Within DFT-r2SCAN, ThIrPd (I4/mmm) is found to have a formation energy with respect to competing phases of 12 meV/atom and a density of states at the Fermi level of 0.33 per eV per atom.
Na3WBr6 (R-3) was studied in DFT-HSE06, where its calculated minimum direct band gap equals 3.12 eV.
PbSiF6 (R-3m) was studied in DFT-r2SCAN, where its density equals 6.01 g cm⁻³, its formation energy with respect to competing phases equals -54 meV/atom and its atomisation energy per atom equals 4.75 eV per atom.
V2Mn2Fe5Al4 (Cmcm) was studied in DFT-r2SCAN, where its formation enthalpy equals -0.2 eV per atom.
Within DFT-r2SCAN, VO2 (Pbcn) (NSP calculation) is found to have a volume of 10 Å³ per atom. As measured, VO2 (P21/c) has a volume of 9.84 Å³/atom (diffraction).
Li2CoF4 (P-1) was studied in DFT-r2SCAN (remark: the magnetic order is undecided), where its max. atomic moment equals 2.58 μB, its saturation magnetisation μ_0M_s equals 0.31 T and its E(lowest non-FM order) − E(FM) equals -12 meV per magnetic atom.
Within DFT-r2SCAN, Ir2VGa (I4/mmm) is found to have an incompressibility of 272 GPa.
Ni6Ga2B (Fm-3m) was studied in DFT-PBE, where its density equals 8.33 g cm⁻³, its formation energy with respect to competing phases equals 8 meV/atom, its atomisation energy per atom equals 4.78 eV per atom and its density of states at the Fermi level equals 0.58 per eV per atom.
Within DFT-r2SCAN, Ra2YInO5 (Ima2) is found to have a density of 7.27 g cm⁻³, a formation energy with respect to competing phases of -5 meV/atom and an atomisation energy per atom of 5.41 eV per atom.
Within DFT-r2SCAN, BaCuSb (P63/mmc) is found to have a density of 6.11 g cm⁻³, an atomisation energy per atom of 3.67 eV per atom and a density of states at the Fermi level of 0.05 per eV per atom.
Within DFT-HSE06, LiMgPdSn-type MnCoNiAl is found to have a max. atomic moment of 3.68 μB, a saturation magnetisation μ_0M_s of 1.22 T and an E(lowest non-FM order) − E(FM) of 102 meV per magnetic atom. When MnCoNiAl (alloy, Pm-3m) is measured, the saturation moment per atom is 1.175 μB (5 K, magnetisation isotherm to 50 kOe).
Fe2TiI6 (C2/m) was studied in r2SCAN+U+rVV10, where its calculated minimum direct band gap equals 1.48 eV.
Within r2SCAN+rVV10, RbGdZnSe3 (Cmcm) is found to have a max. atomic moment of 6.98 μB, a saturation magnetisation μ_0M_s of 0.00 T and an E(lowest non-FM order) − E(FM) of -2 meV per magnetic atom.
Within DFT-r2SCAN, LiNiSbO4 (Imma) is found to have a formation enthalpy of -1.7 eV per atom.
Ra3Nb2O8 (R-3m) was studied in r2SCAN+rVV10, where its total magnetic moment per atom equals 0.0 Bohr magnetons per atom.
Sc3O3(AsO4) (R3m) was studied in DFT-r2SCAN, where its density equals 3.57 g cm⁻³, its formation energy with respect to competing phases equals 61 meV/atom and its atomisation energy per atom equals 6.21 eV per atom.